First-principles data

BaMg5Bi4 (P-3m1) / HSE06 hybrid DFT (remark: without spin-orbit coupling) / theoretical band gap 0.59 eV
BaY2O2 (No. 139) / r²SCAN+rVV10 / incompressibility 36 GPa
wurtzite-derived Mg2PN3 / r²SCAN with independent particles and HSE06's gap, where absorption reaches 1 per μm (remark: by direct transitions alone, 0.90 eV above the indirect gap) / threshold energy hν for an absorption coefficient of 1 per micron 5.99 eV
La3Al2Sn2 (No. 71) / r²SCAN+rVV10 / net magnetic moment μ 0.00 μB/atom
Ca3Ti2O7 (No. 139) / DD-RSH-CAM / theoretical band gap 4.56 eV; vs experimental value: Ca3Ti2O7 (Cmc21): band gap = 3.94 eV (single crystal, 300 K, optical absorption)
ordered Sc0.25Ga0.75N (No. 8) / HSE06 hybrid DFT / V/N 12.1 Å3/atom
Ag2Te3 (No. 43) / r²SCAN+rVV10 / ωp,mid/ωp,max (principal values) 0.81 / flat-surface absorptance averaged over the solar spectrum 43 % / daylight transmittance at a film thickness of 200 nm 0.00 % / negative of the ratio of the real to the imaginary part of the permittivity at 555 nm 0.25 / R(555 nm) 51 % / difference in reflectivity between polarization directions at a wavelength of 555 nm 39 points
Mn2SiO4 (Pnma) / r²SCAN+U / elastic shear modulus 53 GPa / Young's modulus of elasticity 140 GPa; vs experimental value: shear modulus = 53.1 GPa (single crystal, 295 K, Brillouin spectroscopy)
TaNbB2 (Amm2) / phonons alone in r²SCAN, at 300 K / electron λ_mfp (300 K, r2SCAN) 16.6 nm
SrCuF4 (No. 140), temperature: 300 / Boltzmann equation in PET-OMat, on a structure that the potential relaxed and DFT didn't / mean relative phonon linewidth at 300 K (BTE, machine-learning potential) 3.80 % / wave-like tunneling fraction of κL at 300 K from the Boltzmann transport equation with a machine learning potential 8.00 % / four-phonon scattering fraction for heat-carrying phonons at 300 K (BTE, MLIP) 13.0 % / mean free path above which phonons carry half of the heat at 300 K (Boltzmann transport, machine-learned potential) 24.2 nm
Zr2Zn2In (Cmmm) / r2SCAN meta-GGA / elastic shear modulus 66 GPa / Young's modulus of elasticity 164 GPa
CdGaSbTe (No. 160) / r²SCAN+rVV10 / V/N 31.4 Å3/atom
Sc2Rh5ZnB2 (No. 127) / r²SCAN+rVV10 / elastic shear modulus 94 GPa / Young's modulus of elasticity 245 GPa
MgCdZn2S4 (I-42m) / PBEsol, with HSE06's band energies / acoustic-mode share of the resistance to electron transport, to the nearest 5 percent 0.00 % / electron transport relaxation time τe 42 fs / best-axis electron mobility from a full-matrix-element calculation 330 cm²/Vs / n-type Seebeck coefficient magnitude predicted by that model for 10¹⁸ carriers/cm³ 250 μV/K / m*_DOS (electrons, HSE06 bands) 0.22 m₀ / in-plane (basal) mobility of electrons in a uniaxial crystal 330 cm²/Vs
10H-zinc(II) sulfide / Boltzmann equation in r²SCAN / off-diagonal share of the lattice thermal conductivity at 300 K from r2SCAN Boltzmann transport 1.57 % / κph anisotropy (most conductive over least conductive direction) at T = 300 K in r2SCAN 1.34 / lattice thermal conductivity along the least conductive direction at 300 K (r2SCAN) 22.71 W/mK / average frequency-normalised phonon broadening at 300 K at the r2SCAN level 1.8 % / direction-averaged lattice contribution to the thermal conductivity at 300 K from Boltzmann transport theory at the r2SCAN level 27.89 W/mK; vs experimental value: ZnS (phase not stated): thermal conductivity = 27 W/(m K) (polycrystal, CVD, multispectral grade)
ordered Sc0.5Al0.5N (No. 33) / HSE06 hybrid DFT / theoretical lowest direct bandgap 4.33 eV